{"compound": "half-Heusler TiCoSb", "method": "PBE0", "spin moment per Ti atom [μB]": 0.00, "spin moment per Co atom [μB]": 0.00}
{"compound": "Ce7Ni3", "space_group": "P63mc", "method": "PBE", "spin moment per Ce atom [μB]": 0.00}
{"compound": "Er-Au compound ErAu2", "space_group": "I4/mmm", "method": "optB88-vdW", "ΔEf [eV atom⁻¹]": -0.96}
{"compound": "D022 VAl3", "expt.": "formation enthalpy -111 kJ/mol (at 298 K, by calorimetry)", "method": "PBE", "ΔEf [eV atom⁻¹]": -0.28}
{"compound": "orthorhombic perovskite NdScO3", "expt.": "a = 5.777, b = 8.005, c = 5.577 Å (diffraction, on the paper's own axes)", "method": "optB86b-vdW", "length of lattice vector a [Å]": 5.799, "b-axis lattice constant [Å]": 8.007, "unit-cell edge length c [Å]": 5.573}
{"compound": "L12 FeNi3", "space_group": "Pm-3m", "expt.": "saturation moment per atom 1.22 μB (single crystal, 300 K, atomically ordered, volume magnetization)", "method": "optB86b-vdW", "net spin moment [μ_B/atom]": 1.19}
{"compound": "Pb3Bi(PO4)3", "space_group": "Cc", "system": "on the r2SCAN structure", "method": "r2SCANh", "calculated Eg (direct) [eV]": 5.05}
{"compound": "Mn5Si3O12", "space_group": "Ia-3d", "method": "B3LYP", "calculated Eg (direct) [eV]": 3.03}
{"compound": "marcasite-type RuP2", "space_group": "Pnnm", "expt.": "volume 14.42 Å³/atom (diffraction)", "method": "r2SCAN+D4", "cell volume per atom [Å³/atom]": 14.4}
{"compound": "RbC8", "space_group": "Fddd", "expt.": "Debye temperature 361.9 K (calorimetric, low-temperature calorimetry)", "method": "MS2", "longitudinal wave velocity vl [km/s]": 8.85, "transverse speed of sound [km/s]": 5.37, "Debye temperature (ΘD) [K]": 326}
{"compound": "klockmannite CuSe", "expt.": "volume 19.31 Å³/atom (diffraction)", "method": "r²SCAN", "cell volume per atom [Å³/atom]": 19.9}
{"compound": "NaSb (sodium antimonide)", "space_group": "P21/c", "expt.": "a = 6.8, b = 6.34, c = 12.48 Å (experimental cell quoted from Crystal Structures 1, on the paper's own axes)", "method": "vdW-DF2", "length of lattice vector a [Å]": 6.997, "b-axis lattice constant [Å]": 6.447, "unit-cell edge length c [Å]": 12.864, "beta [deg]": 117.23}
{"compound": "ferroelectric LiNbO3", "space_group": "R3c", "expt.": "a = 5.148, c = 13.863 Å (single crystal, congruent composition)", "method": "PBE+D3", "length of lattice vector a [Å]": 5.130, "unit-cell edge length c [Å]": 13.890}
{"compound": "Ba6Ge25 (barium germanide)", "space_group": "P4132", "method": "HSE06", "cell volume per atom [Å³/atom]": 25.3}
{"compound": "spinel ZnGa2O4", "expt.": "highest zone-centre phonon 714 cm⁻¹ (Raman)", "method": "RPBE", "remark": "without LO-TO splitting", "ω_max(Γ) [cm⁻¹]": 642}
{"compound": "Th3P4-type Nd3Te4", "method": "BLYP", "ΔEf [eV atom⁻¹]": -1.39}
{"compound": "CrCl2 (chromium chloride)", "space_group": "Pnnm", "expt.": "a = 6.624, b = 5.974, c = 3.488 Å (X-ray powder diffraction, on the paper's own axes)", "method": "revTPSS", "length of lattice vector a [Å]": 6.160, "b-axis lattice constant [Å]": 6.688, "unit-cell edge length c [Å]": 3.424}
{"compound": "Eu2ZnGe2OS6", "space_group": "P-421m", "system": "on the r2SCAN structure", "expt.": "band gap 2.35 eV (powder, diffuse reflectance)", "method": "HISS", "calculated band gap [eV]": 2.59}
{"compound": "inverse Heusler Fe2CoSi", "method": "PBEsol", "ΔEf [eV atom⁻¹]": -0.40}
{"compound": "NbN", "space_group": "Fm-3m", "expt.": "bulk modulus 348 GPa", "method": "HSE06", "bulk modulus B0 [GPa]": 347}
{"compound": "orthorhombic Cd2SnO4", "expt.": "a = 5.546, b = 9.888, c = 3.193 Å (diffraction, on the paper's own axes)", "method": "r2SCAN+rVV10", "length of lattice vector a [Å]": 5.576, "b-axis lattice constant [Å]": 9.874, "unit-cell edge length c [Å]": 3.191}
{"compound": "CsGdHgSe3 (cesium gadolinium mercury selenide)", "space_group": "Cmcm", "expt.": "band gap 2.54 eV (orthorhombic, single crystal, (010) face)", "method": "BLYP", "calculated Eg (direct) [eV]": 1.13}
{"compound": "Na2ZnGe2Se6", "space_group": "I4/mcm", "expt.": "volume 25.62 Å³/atom (293 K, diffraction)", "method": "vdW-DF2", "cell volume per atom [Å³/atom]": 29.3}
{"compound": "spinel Er2CdS4", "expt.": "volume 24.42 Å³/atom (diffraction)", "method": "revPBE", "cell volume per atom [Å³/atom]": 25.8}
{"compound": "rhombohedral Sb2Te3", "method": "HSE06+D3", "second-order elastic constant C33 [GPa]": 57.5, "second-order elastic constant C44 [GPa]": 40.5, "second-order elastic constant C66 [GPa]": 36.7}
{"compound": "HfGeO4", "space_group": "I41/a", "method": "HSE06, corrected for spin-orbit coupling", "ΔEf [eV atom⁻¹]": -2.68}
{"compound": "monazite-type SrSeO4", "method": "r²SCAN", "atomisation energy per atom [eV atom⁻¹]": 4.47}
{"compound": "Li3NiCoMnO6", "space_group": "C2", "method": "r2SCAN0", "calculated band gap [eV]": 4.68}
{"compound": "Gd-Pt compound GdPt2", "space_group": "Fd-3m", "expt.": "saturation moment per atom 2.26 μB", "method": "r2SCAN+D3", "net spin moment [μ_B/atom]": 2.38}
{"compound": "cubic Mg2Sn", "expt.": "C44 36.6 GPa (sound velocities)", "method": "optB86b-vdW", "second-order elastic constant C33 [GPa]": 76.2, "second-order elastic constant C44 [GPa]": 33.4, "second-order elastic constant C66 [GPa]": 33.4}
{"compound": "Cr2SiO4", "space_group": "Fddd", "expt.": "a = 5.7, b = 9.585, c = 11.165 Å (diffraction, on the paper's own axes)", "method": "AM05", "remark": "it relaxed far from the starting structure", "length of lattice vector a [Å]": 5.796, "b-axis lattice constant [Å]": 9.740, "unit-cell edge length c [Å]": 10.597}
{"compound": "geikielite (MgTiO3)", "space_group": "R-3", "expt.": "volume 10.25 Å³/atom (diffraction)", "method": "HSE06", "cell volume per atom [Å³/atom]": 10.2}